Simulation summary

Formula	Symmetry	Case	experimental value	Theory	Remark	Result
Pd2CuSn	P4/mmm	neutral vacant copper site (Va_Cu), 32 atoms per supercell	-	r²SCAN	-	average outward movement of the atoms coordinating the defect site -0.013 Å; displacement d_max of the most displaced host atom 0.080 Å
(100)-oriented Mg4ScSe5 surface	I4/mmm	5.8 Å slab	-	PET-MAD-S 1.6 (machine-learned potential)	-	γ_surf 0.99 J m-2
La3Pd3Ge	Imm2	-	-	SevenNet-l3i5 (machine-learned potential)	-	E_f -0.88 eV per atom
Ti6CoCu	I4/mmm	-	-	PET-OMat-S (machine-learned potential)	without LO-TO splitting	maximum zone-center phonon frequency (no LO-TO splitting) 271 1/cm
(11-20)-oriented Co4NiCu surface	P3m1	7.4 Å slab	-	HSE	doubtful: the run may have ended in a false, metastable or unconverged electronic or spin state	magnetic moment 1.47 μB per atom
Y8Sb3Te4S	R-3m	antimony-site tungsten (W_Sb), 1-in-6 replacement	-	GGA-PBEsol	-	substitution energy 5.55 eV
ZrTe	-	thin film exposing the (110) face, approximately 10 Å thick, with Se on the outermost Te sites	-	HSE	-	vacuum work function 3.57 eV
LaCoIn5	P4/mmm	neutral lanthanum-on-indium antisite defect (La_In) (12-fold site), 28 atoms per supercell	-	GGA-PBEsol	-	D(E) averaged from about 0.4 eV below to about 0.4 eV above EF 0.605 states/eV per atom
(11-20)-oriented LiSrP surface	P-6m2	10.6 Å slab	-	HSE	-	calculated electronic band gap 0.98 eV
Ti2TaCo3	P4/mmm	Nb substituting for Ti, 1 in 8	-	r²SCAN	-	substitution energy 1.14 eV
(110)-oriented Ca2PdAu surface	Fm-3m	12.5 Å slab	-	GGA-PBEsol	doubtful	D(E) averaged from about 0.2 eV below to about 0.2 eV above EF 0.533 states/eV per atom
Ni7AgB4	Amm2	far pair	-	GGA-PBEsol	-	D(E) averaged from about 0.4 eV below to about 0.4 eV above EF 0.568 states/eV per atom; binding energy Eb of the defect pair (negative for attraction) -0.230 eV
(100)-oriented SrNi2Sb2 surface	P4/nmm	8.9 Å slab	-	MGGAC	-	vacuum work function 4.02 eV
LaTlI	P-3m1	-	-	rVV10	-	bulk modulus 27 GPa
Heusler Mn2VAl	Fm-3m	-	ordered moment 1.5 μB (for Mn, give or take 0.3, by neutron diffraction)	mBEEF	doubtful	D(E) averaged from about 0.4 eV below to about 0.4 eV above EF 0.562 states/eV per atom; electron spin polarization in an energy window around EF -88.71 %; maximum local spin moment 1.764 μB
(010)-oriented orthorhombic KCNS surface	-	13.1 Å slab	-	revTPSS	-	ionization energy 5.98 eV
Cs5AuP2	R-3m	-	-	HSE	-	calculated electronic band gap 1.39 eV
TiSi2	C2/c	silicon-site molybdenum (Mo_Si) (12-fold site), 1-in-20 replacement	-	GGA-PBEsol	-	substitution energy 1.46 eV
PdGaO2	P63/mmc	Si substituting for Ga, 25% Si	-	DFT-LDA	-	D(E) averaged from about 0.4 eV below to about 0.4 eV above EF 0.295 states/eV per atom
Li5NbO5	C2/c	neutral niobium-on-lithium antisite defect (Nb_Li) (site 1 of 3), 44 atoms per supercell, pure elements as reference	-	PET-OMat-S (machine-learned potential)	-	defect formation enthalpy ΔHf 3.46 eV
LaPtSn2	P21/m	tin-site bismuth (Bi_Sn) (site 1 of 3), 1-in-16 replacement	-	N12	-	D(E) averaged from about 0.4 eV below to about 0.4 eV above EF 0.445 states/eV per atom
(010)-oriented Ir3Zn2Ga surface	Cmmm	6.4 Å slab	-	r²SCAN	-	vacuum work function 5.01 eV
(010)-oriented Sr2GeNAs surface	P21/m	5.9 Å slab	-	r²SCAN	-	electron affinity χ 2.55 eV
(10-10)-oriented Ti2Cu3Si surface	P63/mmc	4.2 Å slab	-	r²SCAN	-	magnetic moment 0.62 μB per atom